Computed values

1. Ge5N8Si in I-4, under biaxial strain of +3% in the (001) plane: HSE06@PBE calculated band gap 2.92 eV
2. S3Sb2 in R-3m, (0001) in-plane biaxial strain of +2.4%, no out-of-plane cell relaxation: HSE06 hybrid DFT calculated band gap 0.66 eV [expt.: unstrained S3Sb2 (orthorhombic): band gap = 1.7 eV (0 K, approximate)]
3. LuScSe7Si2 in C2, external pressure of 8 GPa: TPSS calculated band gap 0.87 eV
4. In3N8Sc2Y3 in Cm, under biaxial strain of +3% in the (010) plane: PBE0 calculated band gap 2.58 eV
5. Ge7Si in P-43m, under biaxial strain of -1% in the (001) plane: GFN1-xTB (tight binding) calculated band gap 0.18 eV
6. S2Se6SnZr3 in Pm: HSE03 calculated band gap 0.00 eV
7. PdIn3 in Pm-3m: GGA-PBE calculated band gap 0.00 eV
8. La4O4S3Te in Cm, (100) in-plane biaxial strain of +1%, no out-of-plane cell relaxation: r2SCAN meta-GGA calculated band gap 1.07 eV
9. O2Ti-II in Pbcn: GFN1-xTB (tight binding) calculated band gap 2.04 eV [expt.: O2Ti (Pbcn): band gap = 3.18 eV (powder, nanostructure, valence-loss EELS and UV-VIS diffuse reflectance)]
10. CdMg4O5 in I-4m2, under biaxial strain of +1.6% in the (001) plane: r2SCAN meta-GGA calculated band gap 2.37 eV
11. AlGaN3Y in Cm, +3% strain along the [100] axis, no transverse cell relaxation: mBJ calculated band gap 3.51 eV
12. S7SeZn8 in P3m1: HSE06@PBE calculated band gap 2.51 eV
13. HfN2Ti3 in Pmn2_1, under biaxial strain of -2.4% in the (001) plane: GGA-PBEsol calculated band gap 0.00 eV
14. Ge4Si3Sn in Cc: r2SCAN meta-GGA calculated band gap 0.29 eV
15. AgAu2CuSn4 in P2/m: GGA-PBEsol calculated band gap 0.00 eV
16. CuF4Ga in Cmmm, fixed CuInF4 cell: GGA-PBE calculated band gap 0.00 eV
17. Mn3Pt2W3 in P-6m2, under biaxial strain of -1.5% in the (11-20) plane: LAK calculated band gap 0.00 eV
18. BiNaS2 in R-3m: HSE06@PBE calculated band gap 2.11 eV [expt.: BiNaS2 (alloy, Fm-3m): band gap = 1.4 eV (nanostructure, optical absorption)]
19. Mo2N3Nb in Immm: WC calculated band gap 0.00 eV
20. Al3LuO6 in R3: HSEsol calculated band gap 6.61 eV
21. CrO6SnSr2 in Fm-3m: HSE06 hybrid DFT calculated band gap 0.00 eV
22. MoSe4W, ultrathin sheet: GGA-PBE calculated band gap 1.47 eV
23. Mo3ReS5Se3 in Pm: PBE+D3(BJ) calculated band gap 0.00 eV
24. GaAlN2 in P3m1, -1.6% biaxial strain in the (0001) plane: GGA-PBE calculated band gap 2.77 eV